Calculated properties

SrAu2P2 (I4/mmm) by HSE06 → volume 20.0 Å³/atom
Ti2Ta5 (R-3m, No. 166), uniaxial [11-20] strain of -1% by EAM (force field) → volume 17.8 Å³/atom
BaZnGa2Cd (I-4m2) by PET-MAD-S 1.6 (machine-learned potential) → volume 23.5 Å³/atom
C10H8Br2Fe (P21, No. 4), 2 GPa by PET-OMat-S+D3(BJ) (machine-learned potential) → volume 10.0 Å³/atom; vs experiment: C10H8Br2Fe (P21) at ambient pressure: volume 11.53 Å³/atom (100 K, diffraction)
ordered Ga0.625Al0.375P (Amm2, No. 38), uniaxial [001] strain of -3% by HSE06 → volume 20.2 Å³/atom
perovskite LaTiO3 (Pnma, No. 62) by PET-OMAD-S (machine-learned potential) → volume 12.3 Å³/atom; vs experiment: volume 12.52 Å³/atom (diffraction)
Nb3TiC2Sn2 (P3m1, No. 156) by r2SCAN → volume 15.7 Å³/atom
Mo2RhNi (Pmmn, No. 59), biaxial ε_∥ = +0.75%, (001) plane by MACE-MPA-0 (machine-learned potential) → volume 14.2 Å³/atom